[r²SCAN] GeMoO4 in P-421m: computed band-gap energy = 0.00 eV
[r²SCAN] AlBO3 in C2/m: bulk modulus B0 = 226 GPa [measured: AlBO3 (R-3c): bulk modulus = 207.2 GPa (synchrotron powder XRD in a diamond anvil cell at room temperature)]
[r²SCAN] Fe5Si3 in P4/mmm: bulk modulus B0 = 173 GPa [measured: Fe5Si3 (P63/mcm): bulk modulus = 172 GPa (Synchrotron XRD to 96 GPa)]
[r²SCAN] Sc3MgSi in I4/mcm: V/N = 21.6 A^3/atom
[r2SCAN+rVV10] AlGeBi in P1: density = 6.75 g/cm^3, E_hull (compound itself excluded from the hull) = 55 meV atom⁻¹, cohesive energy Ec = 3.40 eV per atom, electronic DOS g(EF) = 0.21 per eV per atom
[r²SCAN] FeRhGe in P-62m: density = 9.07 g/cm^3, E_hull (compound itself excluded from the hull) = 141 meV atom⁻¹, cohesive energy Ec = 4.90 eV per atom, electronic DOS g(EF) = 0.49 per eV per atom
[r²SCAN] MnGe2O6 in P42/mnm: bulk modulus B0 = 253 GPa
[r2SCAN+rVV10] GaSnTaS5 in P3m1 (remark: the magnetic order is undecided): net spin moment = 0.09 μ_B/atom
[GGA-PBEsol] TiFeAl in Cmcm: V/N = 13.6 A^3/atom
[r2SCAN with spin-orbit coupling, self-consistent] Y4Co19Ir in Cmmm: magnetic anisotropy energy density K calculated self-consistently with r²SCAN = 3.46 MJ/m³, E_MCA per magnetic atom (self-consistent r2SCAN+SOC) = 0.382 meV
[r2SCAN+U] MgPdV2O6 in C2/m: heat of formation = -2.24 eV per atom
[r2SCAN+rVV10] TcClF3 in Pc: V/N = 16.7 A^3/atom
[G0W0 from r2SCAN, before the exciton] Mg2ScNbO6 in R3: computed fundamental gap from G0W0 without electron–hole interaction = 6.33 eV
[r2SCAN+rVV10] Bi4O2(SO4)S3 in Cm: net spin moment = 0.00 μ_B/atom
[r2SCAN+U] MnFeGa2Rh4O12 in P-6m2: heat of formation = -1.46 eV per atom
[r2SCAN+rVV10] NbSiO4 in P1: density = 3.80 g/cm^3, E_hull (compound itself excluded from the hull) = 48 meV atom⁻¹, cohesive energy Ec = 6.73 eV per atom, electronic DOS g(EF) = 0.05 per eV per atom
[r²SCAN] B6Se in R-3m, (11-23) surface: surface energy γ = 1.78 J/m²
[r²SCAN] Nb3Cr2In in P63/mmc: net spin moment = 0.00 μ_B/atom
[r²SCAN] Cs2ScInSn3 in Pnma: V/N = 56.0 A^3/atom
[r2SCAN+rVV10] FeCrTe5 in P21/c: V/N = 26.3 A^3/atom
[r²SCAN] V2CuSn in C2/m: V/N = 15.2 A^3/atom
[r2SCAN+U] ScAl3Mo4O12 in R-3: maximum magnetic moment on an individual atom = 1.66 μ_B, saturation magnetisation μ_0M_s = 0.00 T
[r²SCAN] CoGe (cobalt monogermanide) in P21/c, (011) face: surface energy γ = 1.14 J/m²
[G0W0 from r2SCAN] KVO3 (potassium vanadium trioxide) in Pbcm: computed difference between the direct and fundamental G0W0 band gaps without excitonic effects = 0.00 eV
[GGA-PBEsol] Nb3WC4 in Pmmn: net spin moment = 0.00 μ_B/atom
[r²SCAN] KAl2SbO6 in P1: computed minimum direct band gap = 4.27 eV
[r²SCAN] TaV4Mn in F-43m: net spin moment = 0.12 μ_B/atom
[PBEsol+DMFT at 600 K with a fixed double counting, paramagnetic] Li5Ni4N4 in P-6m2: DMFT-calculated electronic gap of the paramagnet = 0.0 eV, DMFT mass enhancement = 1.50, DMFT Sommerfeld coefficient per mole of formula units = 15.1 mJ/(mol K²), largest instantaneous local magnetic moment along one axis from DMFT = 1.15 μ_B, DMFT long-time local moment along one axis in the paramagnetic state, maximum over sites = 0.20 μ_B
[r2SCAN+rVV10] Sn2NbTe6 in P2/m: V/N = 31.4 A^3/atom
[r²SCAN] rock-salt ScS in Fm-3m: net spin moment = 0.00 μ_B/atom
[r2SCAN+rVV10] In2AlAs3 in Cmc21: density = 5.10 g/cm^3, E_hull (compound itself excluded from the hull) = 6 meV atom⁻¹, cohesive energy Ec = 3.47 eV per atom
[r²SCAN] V3Fe4Ga in Im-3m, (211) face: surface energy γ = 2.30 J/m²